TASK gives SnGe2SiO8 in P-4 a theoretical band gap of 5.2 eV. PBEsol+SOC predicts that WTiS3Te in P3m1 has a theoretical band gap of 0.0 eV. HSE06 gives Al4CuW in No. 123 a theoretical band gap of 0.0 eV. HSE06 gives MgZn4Te2Se3 in P1 a theoretical band gap of 2.5 eV. r2SCAN+rVV10 gives SnGeS2 in Pm a theoretical band gap of 0.2 eV. WC gives Cs3NaMoWO8 in P3m1 (+1% biaxial strain in the (0001) plane, other dimensions held) a theoretical band gap of 4.7 eV. HSE06 predicts that AlCo2Si in No. 71 has a theoretical band gap of 0.0 eV. r2SCAN+rVV10 gives YLaMg in No. 107 a theoretical band gap of 0.0 eV. HSE06 gives Be2Cd3Se2Te3 in No. 160 a theoretical band gap of 1.3 eV. HSE06 predicts that Zn2HgMg3Te6 in No. 156 has a theoretical band gap of 1.5 eV. r2SCAN predicts that ReAlPb in P4/nmm has a theoretical band gap of 0.0 eV. HSE06 gives Pb5SSe3Te in No. 160 a theoretical band gap of 0.9 eV. r2SCAN predicts that NiAg3In2 in P2/m has a theoretical band gap of 0.0 eV. HSE12s predicts that AlMo3NbTi in No. 38 has a theoretical band gap of 0.0 eV. r2SCAN gives InAsS in No. 11 (+2.4% uniaxial strain parallel to [100]) a theoretical band gap of 0.0 eV. LDA predicts that NbSn2ScO6 in No. 38 has a theoretical band gap of 2.2 eV. LAK predicts that PbInSb2 in No. 166 has a theoretical band gap of 0.0 eV. MS-B86bl predicts that TaPd in P4/nmm has a theoretical band gap of 0.0 eV. HSE06 gives IrMoGe in No. 216 (using the TiIrGe cell parameters) a theoretical band gap of 0.0 eV. SCAN0 gives Pb3SnS3Se in No. 160 a theoretical band gap of 1.0 eV. HSE06 predicts that PbSnGe2 in No. 26 (+1.6% (001) biaxial strain, out-of-plane dimension fixed) has a theoretical band gap of 0.0 eV. r2SCAN gives BaSbO3 in R-3 (-2.25% biaxial strain in the (11-20) plane, other dimensions held) a theoretical band gap of 1.0 eV. Measurements on unstrained BaSbO3 (breathing-distorted cubic perovskite, Fm-3m) find a smallest direct gap of 2.54 eV (powder, 300 K, diffuse reflectance spectroscopy). LDA predicts that K2Rb3CsAs2 in No. 156 (+1% uniaxial strain parallel to [0001]) has a theoretical band gap of 0.0 eV. rev-vdW-DF2 gives AlIrZr in No. 194 a theoretical band gap of 0.0 eV. HSE06 predicts that Al3P2As in No. 186 (using the Ga3P2As cell parameters) has a theoretical band gap of 2.4 eV. RS-DDH predicts that Mg3RbKGeP4 in No. 3 has a theoretical band gap of 1.9 eV. MN15-L gives MgNaAs in No. 216 a theoretical band gap of 1.7 eV. HSE06 gives CdZr4Sc in No. 65 (using the ScZr4In cell parameters) a theoretical band gap of 0.0 eV. DD-r2SCANH gives Na2K2GeO4 in No. 12 a theoretical band gap of 3.6 eV. HSE06 predicts that GaSc2N3 in No. 12 has a theoretical band gap of 1.6 eV. HSE06 predicts that AlAgSe2 in No. 115 ((001) plane strained biaxially by -1.2%) has a theoretical band gap of 1.9 eV. When unstrained AlAgSe2 (chalcopyrite, I-42d) is measured, the band gap is 2.55 eV. r2SCAN gives CuRb3I2 in No. 71 ((001) plane strained biaxially by +1.5%) a theoretical band gap of 2.6 eV.